We ran DFT-LDA on trigonal PbSn2SSe2 (#156) and found that its compression modulus is 61 GPa.
When orthorhombic Ba2AlAs (#38) is calculated with GGA-PBE, the compression modulus is 29 GPa.
We ran MACE-MPA-0 (machine-learned potential) on Ca2Ni5Zn5 (P-3m1) and found that its compression modulus is 84 GPa.
When tetragonal NiCuAl (#107) is calculated with PET-OMat-S (machine-learned potential), the compression modulus is 149 GPa.
We ran PET-MAD-S 1.6 (machine-learned potential) on trigonal Ge2Si3C3Sn2 (#156) and found that its compression modulus is 114 GPa.
We ran PET-OMat-S (machine-learned potential) on tetragonal Li2AlGaTe4 (#82) and found that its compression modulus is 27 GPa.
We ran GGA-PBEsol on tetragonal B2AsN (#115) and found that its compression modulus is 206 GPa.
When trigonal HgZnSeTe (#156) is calculated with Stillinger-Weber (force field), the compression modulus is 53 GPa.
We ran PET-OMAD-S (machine-learned potential) on orthorhombic Mg4AlInB12 (#71) and found that its compression modulus is 164 GPa.
When tetragonal AlGaSb2 (#115) is calculated with PBE+D3, the compression modulus is 53 GPa.
When cubic YCuZn2 (#225) is calculated with MACE-MPA-0 (machine-learned potential), the compression modulus is 75 GPa.
When monoclinic Zr3Si3N8 (#6) is calculated with MACE-MPA-0 (machine-learned potential), the compression modulus is 126 GPa.
We ran MACE-MPA-0 (machine-learned potential) on Ge3Si5 (Pm) and found that its compression modulus is 80 GPa.
We ran PET-OMat-S+D3(BJ) (machine-learned potential) on InAl2AsSb2 (Cm) and found that its compression modulus is 54 GPa.
When orthorhombic TiMoSi (#46) is calculated with PET-MAD-S 1.6 (machine-learned potential), the compression modulus is 168 GPa.
When Pt is calculated with PW91, the compression modulus is 247 GPa. Experiment gives it a bulk modulus of 275.3 GPa.
When Pb2SeSO6 (Pm) is calculated with optB88-vdW, the compression modulus is 57 GPa.
When Suzuki phase Na6MnCl8 is calculated with GGA-PBEsol, the compression modulus is 22 GPa.
When rhombohedral In4SiGe3O14 (#166) is calculated with SevenNet-0+D3(BJ) (machine-learned potential), the compression modulus is 213 GPa.
We ran PET-OMat-S (machine-learned potential) on FeTeSe (Pmn21) and found that its compression modulus is 114 GPa.
When rhombohedral Y2O3 (#167) is calculated with GGA-PBE, the compression modulus is 138 GPa. As measured, Y2O3 (Ia-3) has a bulk modulus of 145 GPa.
We ran PET-OMat-S (machine-learned potential) on monoclinic PdNiGe2 (#11) and found that its compression modulus is 124 GPa.
We ran PET-MAD-S 1.6+D3(BJ) (machine-learned potential) on tetragonal Ga8P5N3 (#119) and found that its compression modulus is 111 GPa.
When hexagonal TiNbAlC (#186) is calculated with PET-MAD-S 1.6 (machine-learned potential), the compression modulus is 155 GPa. As measured, TiNbAlC (alloy, P63/mmc) has a bulk modulus of 183 GPa (synchrotron XRD in diamond anvil cell).
We ran MACE-MPA-0 (machine-learned potential) on tetragonal BiSi2TaO8 (#119) and found that its compression modulus is 192 GPa.
When hexagonal TiMoN2 (#187) is calculated with GGA-PBEsol, the compression modulus is 331 GPa.
We ran GGA-PBE on cubic S (#221) and found that its compression modulus is 83 GPa. As measured, S (orthorhombic, Fddd) has a bulk modulus of 7.7 GPa.
We ran PET-OMat-S (machine-learned potential) on monoclinic TaNbAl6 (#12) and found that its compression modulus is 126 GPa.
We ran PBEsol+D3 on cubic Ca6SnGeO2 (#225) and found that its compression modulus is 64 GPa.
We ran GFN1-xTB (tight binding) on cubic Al4As3P (#215) and found that its compression modulus is 68 GPa.
We ran SevenNet-l3i5 (machine-learned potential) on tetragonal Mg3ZnSe3S (#123) and found that its compression modulus is 69 GPa.
When body-centered cubic Sr is calculated with GGA-PBE, the compression modulus is 12 GPa. When Sr (Fm-3m) is measured, the bulk modulus is 11.61 GPa.